## K2NaBP2 [P4/mbm, No. 127]
r²SCAN+rVV10 results
calculated minimum direct energy gap: 1.26 eV

## Ba2HfO4 [I4/mmm, No. 139]
r²SCAN+rVV10 results
mean atomic volume: 16.5 A^3/atom

## GaSe [C2/m]
HSE06 results
calculated VBM–CBM gap: 2.16 eV
measured: GaSe (phase not stated): band gap 2.05 eV (298 K)

## Ba3CaOCl6 [P63mc, No. 186]
r²SCAN+rVV10 results
mass per unit volume: 3.71 g/cm^3
energy relative to competing phases: 74 meV/atom
cohesive energy of the solid: 4.78 eV atom⁻¹

## Bi3(TeO6)(BO3) [P63]
r2SCAN results
mean atomic volume: 14.1 A^3/atom
measured: volume 13.97 Å³/atom (293 K, diffraction)

## MgMo3SeS3 [P-1, No. 2]
the Wannier-Mott model (on r²SCAN's masses and permittivity) results
exciton Bohr radius (Wannier-Mott model): 7.4 Å
Wannier-Mott exciton binding energy: 0.092 eV

## Sc2Cr3O12 (scandium chromate) [R-3, No. 148]
r2SCAN results
remark: without LO-TO splitting
highest Γ-point phonon frequency: 1061 1/cm

## high-temperature monoclinic bismuth phosphate
HSE06 results
calculated VBM–CBM gap: 5.23 eV
measured: band gap 4.54 eV (powder, diffuse reflectance)

## Nb2CSb2 [R-3m]
r2SCAN results
hyperbolic window width ΔE: 0.18 eV
CIELAB chroma C*_ab: 2
CIELAB L*: 78
CIELAB red–green component: 2
b*: 0.00
smallest principal plasma frequency ħω_p: 1.59 eV

## IrSb2 [P21/c, No. 14]
Boltzmann equation in r²SCAN results
wave-like tunneling fraction of the lattice thermal conductivity at 300 K from the Boltzmann transport equation with r2SCAN: 0.0 %
mean κ_lat at T = 300 K obtained by solving the phonon Boltzmann equation with r2SCAN force constants: 18.29 W m⁻¹ K⁻¹

## PtHf2Se3S3 [P3m1, No. 156], temperature: 300
Boltzmann equation in PET-MAD, on a structure that the potential relaxed and DFT didn't results
average κ_L at 300 K (MLIP, BTE): 12.52 W m⁻¹ K⁻¹
BTE-calculated κ_latt in the direction of easiest heat flow at 300 K (ML interatomic potential): 18.61 W m⁻¹ K⁻¹
LTC in the most thermally resistive direction at 300 K from the phonon Boltzmann equation with MLIP force constants: 0.33 W m⁻¹ K⁻¹
κ_L anisotropy (max/min) at 300 K from the phonon BTE with an ML potential: 56.09
mean phonon thermal conductivity κ_ph at 300 K for isotopically pure material (Boltzmann transport, machine-learned force field): 12.85 W m⁻¹ K⁻¹
mean relative phonon linewidth at 300 K (BTE, machine-learning potential): 1.7 %

## PtCu2Zn [P4/mmm]
r2SCAN results
formation energy per atom: -0.33 eV atom⁻¹

## NaPb2BiTe4 [P2/m, No. 10]
derived from perturbation theory for the dielectric response (r²SCAN) results
greatest of the three principal refractive indices: 5.24
mean Born dynamical charge on Bi: 9.32 e

## SrNi2P2 [I4/mmm, No. 139]
r²SCAN, from the Fermi surface results
mean plasma frequency: 4.89 eV

## SrSbO2Br [Cmcm, No. 63]
HSE06 results
calculated VBM–CBM gap: 3.92 eV

## Th3N4 (thorium(IV) nitride) [R-3m, No. 166]
r²SCAN+rVV10 results
mass per unit volume: 10.60 g/cm^3
energy relative to competing phases: -226 meV/atom
cohesive energy of the solid: 7.40 eV atom⁻¹
measured: density 10.54 g/cm³ (Al4C3 type, 298 K, X-ray density, X-ray powder diffraction)

## TlSr2F2 [I4/mmm, No. 139]
r²SCAN+rVV10 results
calculated VBM–CBM gap: 0.49 eV

## CuHS [P2/c, No. 13]
r2SCAN results
high-frequency relative permittivity: 5.54

## Li3Zn3PTe3 [Cmc21, No. 36]
the Wannier-Mott model (on r²SCAN's masses and permittivity) results
exciton Bohr radius (Wannier-Mott model): 35.2 Å
Wannier-Mott exciton binding energy: 0.027 eV

## CuGa3P2S2 [P-4m2, No. 115]
r²SCAN+rVV10 results
min ω_opt(Γ): 74 1/cm
max. Gamma-point phonon frequency (incl. LO/TO splitting): 403 1/cm

## CaSiF6 (calcium hexafluorosilicate) [R3, No. 146]
HSE06 results
calculated VBM–CBM gap: 10.33 eV

## CaBe2P2 [P-3m1, No. 164]
r2SCAN results
r2SCAN (∂p/∂T)_V at 300 K: 2.60 MPa/K

## Y2ScIrCl3 [P21/m, No. 11]
PBEsol results
magnetic moment per atom: 0.00 μB per atom

## Li4PCl [I41/amd, No. 141]
r2SCAN results
mass per unit volume: 1.52 g/cm^3
cohesive energy of the solid: 2.99 eV atom⁻¹